DFT results

Crystal  Symmetry  experiment  Theory  Result
LaCuSeS  P2_1/c  -  DFT-r2SCAN  density 5.98 g/cm³; energy above competing phases -24 meV/atom; cohesive energy 4.97 eV/atom
MgIn2Te4 (magnesium indium telluride)  I-4  -  r²SCANh  computed band gap 2.22 eV
LiLu2CuTe4 (lithium lutetium copper telluride)  P3m1  -  r²SCAN+rVV10  formation energy -1.20 eV/atom
Fe2NiP (iron nickel phosphide)  I-4  -  DFT-PBE  largest atomic moment 2.26 μB; magnetisation 1.10 T; size of the spin polarisation at Fermi level 30 %; lead of parallel spins over the best other order 25 meV per magnetic atom
Li3P7 (lithium phosphide)  P2_12_12_1  -  a learned potential, on a structure that the potential relaxed and DFT didn't  volume by a learned potential, on a structure that it relaxed and DFT didn't 19.58 Å³ per atom; formation energy by a learned potential, on a structure that it relaxed and DFT didn't -0.345 eV per atom; energy above rivals by a learned potential, on a structure that it relaxed and DFT didn't 74 meV per atom
Li2SiF6  P312  Li2SiF6 (hexagonal, P321): density = 2.8 g/cm³  DFT-r2SCAN  density 2.97 g/cm³; energy above competing phases 22 meV/atom; cohesive energy 4.82 eV/atom
FeNb2O6  P1  FeNb2O6 (Pbcn): volume = 11.43 Å³/atom (diffraction)  r²SCAN+U  volume 11.4 Å³/atom
CsFeSiO4  P31c  -  r²SCAN+U  density 3.87 g/cm³
Cu2ZnSnS4  I-4  -  r²SCAN+rVV10  shear modulus 32 GPa; Young's modulus 84 GPa
BaGa2As2 (barium gallium arsenide)  I4/mmm  -  DFT-r2SCAN  formation energy -0.58 eV/atom
La2CuSbS5  Ima2  -  DFT-PBE  formation energy -1.33 eV/atom
Os2TaAl intermetallic  Fm-3m  -  DFT-r2SCAN  density 16.49 g/cm³; cohesive energy 7.60 eV/atom; states at Fermi level 0.03 per eV per atom